DFT results

Calculations on Ag2CuFeO4 (space group C2/m, No. 12) with r²SCAN+U yield a ΔEf of -0.8 eV/atom.

With the study of doping limits (r²SCAN+rVV10, against HSE06's band edges), we obtain for Mg2TeSe (space group R3m, No. 160) an n-type doping limit below the CBM of -0.60 eV, a p-type pinning energy relative to the VBM of 0.13 eV and a max(n-type doping limit below CBM, p-type doping limit above VBM) of 0.13 eV.

Calculations on Pr2Zn2I (space group P-6m2, No. 187) with r²SCAN+rVV10 yield a ΔEf of -0.8 eV/atom.

Calculations on MgZrO3 (space group R-3, No. 148) with r2SCAN meta-GGA yield a density of 4.69 g/cm3, an energy relative to competing phases of 73 meV per atom and a cohesive energy Ec of 6.54 eV/atom.

Calculations on AgIn3Sb2Te2 (space group P-4m2) with derived from HSE06, and from the study of doping limits (r²SCAN+rVV10, against HSE06's band edges) yield a width of the Fermi-level window between the doping limits of 0.53 eV.

Calculations on a neutral vacancy on the selenium sublattice in BiInSe3 (space group R3m, No. 160) (Se-rich) with r²SCAN+rVV10 yield a formation energy E_f of 1.8 eV.

Calculations on CuAlSnSe4 (space group I-4, No. 82) with HSE06 hybrid DFT yield a computed band-gap energy of 1.6 eV. In the lab, CuAlSnSe4 (tetragonal) shows a band gap of 1.9 eV.

Calculations on a (111) slab of Ba2ZnTeO6 (space group Fm-3m, No. 225) with DFT (PBEsol) (remark: may be polar) yield a surface energy γ of 1.3 J/m2.

Calculations on Th3P4-type La3Se4 with r2SCAN meta-GGA yield an average volume per atom of 27 Å3/atom. As measured, it has a volume of 26.45 Å³/atom (diffraction).

With r²SCANh, we obtain for Hg16Cd16O31S (space group Cm, No. 8) a computed Eg^SOC of 1.78 eV, a density of 8.84 g/cm3 and an energy relative to competing phases of 75 meV per atom.

Calculations on the (211) surface of WCr2 (space group I4/mmm) with r2SCAN meta-GGA yield a work function Φ of 4.1 eV.

Calculations on a (105) slab of CaNi2As2 (space group I4/mmm, No. 139) (no spin) with r²SCAN+rVV10 yield a work function Φ of 3.5 eV.

With r²SCAN+rVV10, we obtain for a (13-1) slab of ZnXe7I8F56 (space group C2/m, No. 12) a surface energy γ of 0.2 J/m2.

Calculations on a (100) slab of NbV3O8 (space group Cmmm, No. 65) (on: cation) with r²SCAN+U yield an energy of adsorption of H2O at a metal or metalloid ion site of -1.06 eV, an energy of adsorption of NH3 at a metal or metalloid ion site of -1.32 eV and a cation-site adsorption energy of H2O relative to that of NH3 of 0.26 eV.

Calculations on CaSb2Te4 (space group R-3m, No. 166) with r2SCAN meta-GGA yield a density of 5.52 g/cm3, an energy relative to competing phases of 40 meV per atom and a cohesive energy Ec of 2.92 eV/atom.

Calculations on a (10-12) slab of Ba8Nb7O24 (space group P-3m1, No. 164) with PET-MAD, on structures that it relaxed and DFT didn't (remark: on (10−12), C next to Nb, H to Ba and Nb) yield an energy barrier for dissociating gaseous CH4 on the surface from a machine learning force field (MLFF), with structures optimised by the same model of 0.404 eV, a CH4 dissociation barrier from the adsorbed state, with energies and relaxed structures from a machine-learned interatomic potential of 0.98 eV, a transition-state energy ETS for dissociative adsorption of CH4 (ML force field for both relaxation and energies) of 0.40 eV and a co-adsorption energy of neighbouring CH4 fragments from a machine-learning interatomic potential at its own optimised geometries of -0.37 eV.

With r2SCAN meta-GGA, we obtain for SrCaHf2O6 (space group Imm2) a ΔEf of -3.6 eV/atom.

With r2SCAN meta-GGA, we obtain for Ca2Ge7O16 (space group P-4b2) an average volume per atom of 12 Å3/atom. As measured, it has a volume of 11.92 Å³/atom (295 K, diffraction).

Calculations on a (10-1) slab of CuHf15O32 (space group P1, No. 1) with r2SCAN meta-GGA (remark: may be polar) yield a surface energy γ of 1.5 J/m2.

Calculations on Nb2OF5 (space group I4/mmm, No. 139) with r2SCAN meta-GGA yield a density of 3.64 g/cm3, an energy relative to competing phases of 90 meV per atom, a cohesive energy Ec of 5.55 eV/atom and a density of states at the Fermi level of 0.39 per eV per atom.

With r²SCAN+U, we obtain for a neutral vacancy on the manganese sublattice in MnSiO3 (space group C2/c, No. 15) a vacancy-induced change in total magnetic moment of 3 μ_B.

Calculations on Ca24Hf3NbO32 (space group P4/mmm) with r2SCAN meta-GGA yield an average volume per atom of 14 Å3/atom.

With r2SCAN meta-GGA, we obtain for Cs2AgTaS4 (space group Fddd) a modulus of elasticity in shear of 8 GPa and a Young modulus of 19 GPa.

With r2SCAN meta-GGA, we obtain for LaNi5In (space group P63/mmc) a modulus of elasticity in shear of 49 GPa and a Young modulus of 131 GPa.

With HSE06+D3, we obtain for Cd2ZnTe2Se (space group Cmc21) a computed smallest valence-to-conduction band separation at the same k-point of 1.85 eV, a computed Eg^SOC of 1.62 eV, a density of 5.90 g/cm3 and an energy relative to competing phases of 29 meV per atom.

With evGW0, we obtain for Mg2GeSiN4 (space group Pmn21) a computed band-gap energy of 4.8 eV.

Calculations on Ta3V7Si6 (space group P-62m, No. 189) with DFT (PBEsol) yield a ΔEf of -0.6 eV/atom.

With r²SCAN+rVV10, we obtain for Ag2SiSeS2 (space group Imm2) a computed smallest valence-to-conduction band separation at the same k-point of 0.96 eV.

With r2SCAN meta-GGA, we obtain for Zr54Cu (space group P-3m1) (no spin) a ΔEf of 0.0 eV/atom.

With HSE06 with spin-orbit coupling where it matters, over all directions, we obtain for LaYO2(O2) (space group Cm) an effective mass of electrons of 1.04 m_e.

Calculations on UPtGa (space group P-62m, No. 189) with r2SCAN meta-GGA yield an average volume per atom of 20 Å3/atom.

With r²SCAN+rVV10, we obtain for CuIn2PS2 (space group I-4m2, No. 119) an average volume per atom of 22 Å3/atom.